DFT results

K2B12H12 (Fm-3, No. 202) was studied in r2SCAN meta-GGA, where its enthalpy of formation equals -0.41 eV per atom.
W2FeLi2O8 (P-1, No. 2) was studied in r2SCAN+U, where its G equals 56 GPa and its modulus of elasticity in tension equals 143 GPa.
The (001) face of Ga3Co2La3 (C2/m, No. 12) (no spin) was studied in r2SCAN meta-GGA, where its surface energy γ equals 0.91 J/m2.
MnP-type RhGe was studied in r2SCAN meta-GGA, where its enthalpy of formation equals -0.56 eV per atom. As measured, it has a formation enthalpy of -110 kJ/mol, or -0.59 eV per atom (by direct synthesis calorimetry).
Within r2SCAN meta-GGA, Pt2Ni5 (P4/mmm, No. 123) is found to have a density ρ of 13.40 g/cm³, a ΔE vs. competing phases of 10 meV per atom, an energy of cohesion of 5.03 eV per atom and a total DOS at the Fermi energy of 1.25 per eV per atom.
RuLaSr2O6 (R-3, No. 148) was studied in r2SCAN meta-GGA, where its magnetic moment equals 0.00 μB per atom.
Within the RPA on formation and cohesion (on r2SCAN's orbitals), RuSrSi (P4/nmm, No. 129) is found to have a cohesive energy in the random-phase approximation of 4.72 eV per atom and an E_f (RPA) of -0.53 eV per atom.
Within r2SCAN+U, Cu6LuO8 (Fm-3m, No. 225) (remark: the magnetic order is undecided) is found to have a magnetic moment of 0.07 μB per atom.
Within r2SCAN meta-GGA, V7Ge (Pm-3) is found to have a magnetic moment of 0.00 μB per atom.
Within r2SCAN+U+rVV10, W2Y2O7 (C2/m, No. 12) is found to have an incompressibility of 198 GPa.
MnFe2Si (Fm-3m, No. 225) was studied in r2SCAN meta-GGA, where its highest magnetic moment on any atom equals 2.76 μ_B, its magnetization equals 0.00 T, its absolute spin polarisation at the Fermi level equals 0.00 % and its energy change from FM to the most stable non-FM ordering equals -50 meV per magnetic atom. Experimentally, it has a saturation moment per atom of 0.625 μB (isothermal magnetization at 100 K).
Within r2SCAN meta-GGA, the (110) face of Al3FeSc4 (Im-3m, No. 229) is found to have a surface energy γ of 1.41 J/m2.
Ga3Co2Mn (P4/mmm, No. 123) was studied in r2SCAN, under hydrostatic pressure, where its bulk modulus K under hydrostatic loading equals 128 GPa.
Within r2SCAN+rVV10, the (100) face of elpasolite YLiCs2Cl6 is found to have a surface energy γ of 0.33 J/m2.
PdSi2 (Fm-3m, No. 225) was studied in r2SCAN meta-GGA, where its enthalpy of formation equals -0.14 eV per atom.
The (321) face of Al3TaZr4 (I4/mcm, No. 140) was studied in r2SCAN meta-GGA, where its surface energy γ equals 1.95 J/m2.
Li5TiAs3 (P21/c) was studied in HSE06 hybrid DFT, where its magnetic moment equals 0.00 μB per atom.
Within derived from diffusion Monte Carlo on cohesion (with LDA's fixed nodes) and from the RPA on formation and cohesion (on r2SCAN's orbitals), chalcopyrite NaPN2 is found to have a RPA underestimate of E_coh of 0.16 eV per atom.
Sr3CaS4 (Cmmm) (temperature: 300) was studied in PET-OMAD, anharmonic (SCPH), on a structure that the potential relaxed and DFT didn't, where its MLIP-based SCPH lowest static phonon frequency of the superlattice at 300 K equals 50 cm⁻¹, its lowest cell-doubling ω_static (SCPH, 300 K, MLIP) equals 61 cm⁻¹, its static SCPH frequency of the lowest zone-center optical mode (when polar) at 300 K using an MLIP equals 86 cm⁻¹, its degree of anharmonicity at 300 K with zero-point vibrations included (SCPH, ML potential) equals 0.22, its vibrational free energy at 300 K from SCPH with a machine-learned potential equals -20.8 meV per atom and its lowest temperature of dynamical stability from SCPH with an MLIP equals 0.0 K.
HgCs2Te (Fm-3m, No. 225) was studied in G0W0@HSE06 with spin-orbit coupling, where its E_inv (G0W0, negative for inverted bands) equals 3.04 eV and its class margin from G₀W₀ quasiparticle energies equals 3.04 eV.
BeZnO2 (Pmc2_1, No. 26) was studied in r2SCAN meta-GGA, where its enthalpy of formation equals -2.25 eV per atom.
The (001) face of Ga5Mn2Hf (I4/mmm, No. 139) was studied in r2SCAN meta-GGA, where its surface energy γ equals 1.42 J/m2.
Cu2AgSbTe4 (I-42m, No. 121) was studied in r2SCAN+rVV10, where its density ρ equals 6.19 g/cm³, its ΔE vs. competing phases equals 40 meV per atom, its energy of cohesion equals 3.06 eV per atom and its total DOS at the Fermi energy equals 0.13 per eV per atom.
Within the relaxation of a second structure type (r2SCAN), BiPtY (F-43m, No. 216) is found to have a change in DFT band gap on transformation to the ZrBeSi-type structure of 0.00 eV and a change in volume ΔV/V0 upon adopting the ZrBeSi prototype structure of -3.5 %.